Calculated properties

Ba2 In2 Te3 (No. 199) | hybrid DFT (HSE06) | calculated min. direct gap: 1.57 eV | calculated E_g^SOC: 1.30 eV
Ba3 O1 Si1 (No. 62) | hybrid DFT (HSE06) | calculated min. direct gap: 0.47 eV | calculated E_g^SOC: 0.48 eV [experiment: band gap 0.62 eV (orthorhombic inverse perovskite, ceramic, 300 K, diffuse reflectance)]
Ge2 O10 Pt1 Si2 Sr1 (No. 114) | PBE0 | calculated min. direct gap: 4.76 eV | theoretical density: 4.61 g/cm^3 | ΔE vs. competing phases: 20 meV atom⁻¹
As3 Cs1 In4 Se2 (No. 131) | r2SCAN+rVV10 | calculated min. direct gap: 0.61 eV
Bi1 Cu1 S2 (No. 62) | r2SCAN+rVV10 | calculated min. direct gap: 0.88 eV | calculated E_g^SOC: 0.54 eV [experiment: band gap 1.65 eV, band gap 1.65 eV (approximate value)]
Ge2 Hg1 P4 Zn1 (No. 121) | hybrid DFT (HSE06) | calculated min. direct gap: 0.59 eV | calculated E_g^SOC: 0.56 eV | theoretical density: 5.24 g/cm^3 | ΔE vs. competing phases: 53 meV atom⁻¹
Ca1 F4 Sr1 (No. 123) | hybrid DFT (HSE06) | calculated min. direct gap: 9.09 eV
Be1 Cl12 Hf4 Zr2 (No. 2) | r2SCANh | calculated min. direct gap: 1.74 eV | theoretical density: 4.96 g/cm^3